DFT results

Formula & Space group & System & Method & Result & experiment \\
\hline
Pd & Fm-3m & at 6 GPa & MEAM (force field) & atomic volume 14 Å³/atom & Pd (Fm-3m) at ambient pressure: volume = 14.71 Å³/atom (diffraction) \\
CdMgSe$_2$ & R-3m & on the lattice of MgZnSe2 & LDA & theoretical lowest direct bandgap 0.763 eV & - \\
face-centered cubic Ag & - & - & PBEsol & Fermi-surface average of v$_F$ 14.12 10⁵ m/s; arithmetic mean of the Voigt and Reuss shear moduli 35.93 GPa; Hill-averaged Young's modulus 98.05 GPa; elastic stiffness constant C$_{11}$ 146.1 GPa; elastic stiffness constant C$_{12}$ 107.8 GPa; elastic stiffness constant C$_{44}$ 54.70 GPa & shear modulus = 30.3 GPa (fcc), Young's modulus = 76 GPa (fcc, annealed), C11 = 122 GPa (fcc), C12 = 93 GPa (single crystal, 300 K), C44 = 46.12 GPa (fcc, single crystal, 300 K) \\
Al$_2$As$_3$B & P3m1 & +2.4% shear strain between [1-100] and [0001] & PBEsol & lowest optical-branch frequency at the BZ center (negative for an imaginary mode) 60.45 cm^-1; κ$_l$,avg (300 K) 28.39 W m-1 K-1; κ$_{lat}$ ⊥ c at 300 K 30.60 W m-1 K-1; lattice thermal conductivity in the c direction at 300 K 23.98 W m-1 K-1; isotropic average of the lattice thermal conductivity tensor at 300 K in the absence of isotopic disorder 28.56 W m-1 K-1 & - \\
rock-salt PbTe & Fm-3m & - & PBEsol & volumetric mass density 8.313 g/cm3; mean nearest-neighbour distance 3.222 angstrom; lattice constant a 6.443 angstrom; average Pb-site bond length (6 nearest neighbors) 3.222 angstrom & density = 8219 kg/m³ (cubic, 300 K), a = 6.452 Å (cubic, 298 K) \\
InTe & Fm-3m & at 1.5 GPa & r2SCAN & atomic volume 29 Å³/atom & InTe (Fm-3m) at ambient pressure: volume = 29.22 Å³/atom (diffraction) \\
hexagonal La2O2S & P-3m1 & - & PBEsol & bulk elastic modulus 108 GPa & - \\
CsPSn & P4/nmm & - & PBEsol & bulk elastic modulus 12 GPa & - \\
Cl$_3$IK$_4$ & Pm-3m & - & PBEsol & electron band mass 0.41 m0 & - \\
B1 MgO & - & -0.8% uniaxial strain along [001] & LAK & atomic volume 9 Å³/atom & unstrained MgO (Fm-3m): volume = 9.33 Å³/atom (298 K, diffraction) \\
MoRuN & P4/nmm & - & r2SCAN & theoretical band gap E$_g$ 0.0 eV & - \\
In$_3$Pt$_2$ & P-3m1 & - & PBEsol & ρ$_{ab}$ (phonon-limited, 300 K) 8.396 μΩ-cm; ρ$_{ph}$(300 K) along c 15.19 μΩ-cm; λ$_{ep}$ 0.223; electronic mean free path ℓ at 300 K 19.00 nm & - \\
LuTl$_3$ & Pm-3m & - & r²SCAN+rVV10 & theoretical band gap E$_g$ 0.0 eV & - \\
zinc-blende AsB & - & +2.4% biaxial strain in the (111) plane & GW (G0W0 from PBEsol) & theoretical band gap E$_g$ 1.6 eV & unstrained AsB (cubic (zinc blende), F-43m): band gap = 1.82 eV (single crystal, 300 K, UV-visible absorption) \\
P$_2$Rh$_2$Sr & I4/mmm & - & PBE & atomic volume 19 Å³/atom & - \\
GeC & R-3m & -1.2% uniaxial strain along [0001] & PBEsol & bulk elastic modulus 172 GPa & - \\